According to r2SCAN+U, monoclinic Cu3TiO4 (copper titanium oxide) (C2/m) has a shear modulus of 37 GPa and a Young's modulus of 100 GPa.
At the r2SCAN meta-GGA level, α-strontium metatantalate shows a volume of 13 Å³/atom. As measured, it has a volume of 13.12 Å³/atom (diffraction).
According to r2SCAN meta-GGA, GeO2 (Pbca) has a shear modulus of 130 GPa and a Young's modulus of 329 GPa. In the lab, GeO2 (amorphous) shows a Young's modulus of 43 GPa. In the lab, GeO2 (rutile structure, P42/mnm) shows a shear modulus of 150.8 GPa (298 K, isotropic average).
According to Boltzmann equation in PET-MAD, on a structure that the potential relaxed and DFT didn't, triclinic KNa5AlAs3 (potassium sodium aluminum arsenide) (P-1) (temperature: 300) has a mean width of the phonons, as a share of their frequency, at 300 K by the Boltzmann equation in a learned potential of 12.98 %.
At the r2SCAN meta-GGA level, the (001) face of tetragonal CsZn2P2 (cesium zinc phosphide) (I4/mmm) shows a work function of 1.8 eV.
According to r2SCAN meta-GGA, the (101) face of orthorhombic LaIrO3 (lanthanum iridium oxide) (Pnma) (remark: may be polar) has a surface energy of 1.6 J/m2.
According to r2SCAN+rVV10, Cs4CdZnSn2 (P42/m) has a shear modulus of 4 GPa and a Young's modulus of 12 GPa.
At the r2SCAN meta-GGA level, OsTe2 (Pnma) shows a net moment of 0.0 μB/atom.
According to G0W0 with spin-orbit coupling, chalcopyrite ZnSiAs2 (I-42d) has a computed band gap of 1.9 eV. In experiments on ZnSiAs2 (I-42d), the band gap is 1.7 eV.
At the r2SCAN+D4 level, Ag(C3H4N2)2(BF4) (P-1) shows a volume of 10 Å³/atom. Experiment gives Ag(C3H4N2)2(BF4) (P-1) a volume of 11.35 Å³/atom (293 K, diffraction).
According to r2SCAN+U, orthorhombic Bi2Co4O9 (bismuth cobalt oxide) (Pbam) has a net moment of 0.0 μB/atom.
According to r2SCAN meta-GGA, monoclinic Na2ZnSn5 intermetallic (Cc) has a net moment of 0.0 μB/atom.
According to r2SCAN+rVV10 with the gap of HSE06, with independent particles, tetragonal Li2InGaTe4 (lithium indium gallium telluride) (I-4) has a film's extinction coefficient k at 248 nm of 1.54 and a film's refractive index n at 248 nm of 2.73.
At the r2SCAN meta-GGA level, monoclinic C1 N2 Na7 (C2/m) shows a volume of 25 Å³/atom.
According to r2SCAN+rVV10, monoclinic S1 Sb4 Se5 (P2_1) has a bulk modulus of 20 GPa.
According to r2SCAN meta-GGA, MgHg3As16 (P1) (temperature: 300) has a lattice thermal conductivity in its best direction at 300 K by the Boltzmann equation in r2SCAN of 0.71 W/(m K), a mean lattice thermal conductivity with one isotope of each element at 300 K by the Boltzmann equation in r2SCAN of 0.59 W/(m K), a share of the heat-carrying phonons' scattering that is by four-phonon collisions at 300 K by the Boltzmann equation in r2SCAN of 21.2 %, a free path beyond which half of the heat is carried at 300 K by the Boltzmann equation in r2SCAN of 30.0 nm, a lattice thermal conductivity along a at 300 K by the Boltzmann equation in r2SCAN of 0.71 W/(m K) and a lattice thermal conductivity along b at 300 K by the Boltzmann equation in r2SCAN of 0.49 W/(m K).